revTPSS gives ZrPt4S7Se3 [P3m1] (+1.6% biaxial strain in the (0001) plane) a density of states within about 0.4 eV of the Fermi level of 0.123 states/eV per atom.
DFT-r2SCAN predicts that HfTaO4 [P4/nmm] (at 15 GPa) (remark: doubtful: the average over energy may be far from the value at the Fermi level itself, and can even change the other way) has a density of states within about 0.4 eV of the Fermi level of 0.629 states/eV per atom.
MS-B86bl gives MoNbF6 [P4/mmm, #123] a magnetic moment of 0.1 μB/atom.
DFT-PBEsol predicts that Mg3Y4Ga [P4/mmm] has a density of states within about 0.2 eV of the Fermi level of 0.958 states/eV per atom.
DFT-PBEsol predicts that GdKTe2 [R-3m, #166] (uniaxially strained by +1.5% along [1-100]) has a lattice constant c of 24.15 Å, a density of 5.341 g/cm³, a mean distance to the nearest neighbour of 3.190 Å, a shortest distance from Te to its first shell of neighbours of 3.093 Å, a longest distance from Te to its first shell of neighbours of 3.487 Å and a mean transverse strain of -0.415 %. As measured, unstrained GdKTe2 (R-3m) has c = 24.433 Å (single crystal, single-crystal X-ray diffraction).
DFT-PBEsol predicts that AlAgTe2 [I-42d, #122] (ε_biax = -1.5% in the (100) plane) has a hole mass (harmonic mean over directions) of 0.235 m_e, an energy relative to the unstrained cell of 2.404 meV/atom and a mean in-plane stress, positive in tension of -0.822 GPa.
DFT-r2SCAN predicts that CaSc2O4 [Pnma] (+3% uniaxial strain along [010]) has a volume of 12 Å³/atom. In experiments on unstrained CaSc2O4 (Pnma), the volume is 11.80 Å³/atom (diffraction).
DFT-r2SCAN predicts that B5P2AsSb2 [Imm2] has a hole mass (harmonic mean over directions) of 0.230 m_e, a shear modulus (Hill average) of 122.3 GPa, a Young's modulus (Hill average) of 280.9 GPa, a Poisson's ratio (Hill average) of 0.148 and a Vickers hardness (empirical estimate) of 18.47 GPa.
DFT-PBEsol gives HgCu2GeSeTe3 [Cm, #8] a density of states within about 0.2 eV of the Fermi level of 0.075 states/eV per atom.
DFT-r2SCAN predicts that Hf3Zr2VN6 [P3m1] (-1% biaxial strain in the (0001) plane) has a volume of 11 Å³/atom.
DFT-r2SCAN gives In3Pd2 [P-3m1, #164] (ε_biax = -1% in the (10-10) plane) (remark: doubtful) an energy relative to the unstrained cell of 2.388 meV/atom.
SCAN+rVV10 predicts that C20H16Br4FeS8Se8 [P-1, #2] has a magnetic moment of 0.1 μB/atom.